According to r2SCAN, SiC in I212121 (remark: without LO-TO splitting) has a highest phonon wavenumber at q = 0 (without LO–TO splitting) of 839 1/cm. Measurements on SiC (3-layer polytype, F-43m) find a highest zone-centre phonon of 795 cm⁻¹ (Raman).
According to vdW-DF-cx, Mg2CdO3 in Immm, #71 has a mean atomic volume of 11.0 Å3/atom.
At the r²SCAN+rVV10+SOC level, Au2PSe4 in I-42m, #121 shows a mean atomic volume of 24.4 Å3/atom.
According to r2SCAN, TaMoSi in Cmcm has a mean atomic volume of 15.6 Å3/atom.
According to TASK, LaSc2AlN4 in Pmmm, #47 (remark: doubtful: the gap is so narrow that the bands may be inverted) has an average electron effective mass of 0.33 m_e.
According to BEEF-vdW, Ga2AlAsSb2 in P3m1, #156 ([0001] axis strained uniaxially by +1.5%) has a DOS within ~0.2 eV of EF of 0.042 states/eV per atom, a strain energy of 1.744 meV/atom and a stress along the uniaxial loading direction (positive for tension) of 1.363 GPa.
At the LDA level, ordered In0.5Ga0.5S in I4/mcm, #140 (constrained to the InAlS2 lattice) shows a calculated VBM–CBM gap of 0.00 eV.
At the LDA level, RbCsIn2Se4 in P-6m2, #187 (constrained to the RbCsSc2Se4 lattice) shows a calculated VBM–CBM gap of 0.97 eV.
At the r2SCAN level, RbLiTl2BrCl3 in Pm, #6 shows a one-third of the trace of the high-frequency dielectric tensor of 3.104 and a long-wavelength index of refraction (isotropic average) of 1.762.
At the r²SCAN+D3(BJ) level, KCaP in P4/nmm shows a calculated direct band gap of 2.324 eV.
According to PET-MAD-S 1.6 (machine-learned potential), Cu3TaS3Te in R3m has a bulk modulus of 40 GPa.
According to PBEsol, W2Al2S7O in Imm2, #44 has a calculated VBM–CBM gap of 0.00 eV.
At the LDA level, CuAu-ordered copper aluminum diselenide shows a mean atomic volume of 20.0 Å3/atom. In experiments on CuAlSe2 (I-42d), the volume is 21.54 Å³/atom (diffraction).
According to PBEsol, NbVMo4 in Cmmm has a vL (polycrystal) of 6.395 km s⁻¹, an aggregate shear-wave velocity VS of 3.333 km s⁻¹ and a Debye temperature from elastic wave velocities of 447.8 K.
At the HSE03 level, InGaAs2 in R3m (on the lattice of InGaP2) shows a calculated direct band gap of 0.980 eV. Measurements on unstrained Ga0.5In0.5As (alloy, F-43m) find a band gap of 0.75 eV.
According to PBEsol+DMFT, MnAs2 in Pnnm, #58 has a max. long-lived d moment (PM state) of 1.211 μ_B, a largest instantaneous d-shell magnetic moment of 2.175 μ_B and a quasiparticle mass enhancement of 2.607.